Computed values

Formula & Space group & Functional & Result & lab value \\
\hline
Ba7Zn2In4Sn6Br2 & R3m & r²SCAN+rVV10 & ρ_calc 5.60 g cm⁻³; formation energy with respect to competing phases 39 meV/atom; atomization energy per atom 3.46 eV/atom; DOS at the Fermi level 0.28 per eV per atom & - \\
ZnFe2O4 & P21/m & r²SCAN+U & rigidity modulus 30 GPa; elastic modulus (E) 82 GPa & ZnFe2O4 (Fd-3m): shear modulus = 62.5 GPa (single crystal, Hill average of ultrasonic elastic constants of Watanabe et al.) \\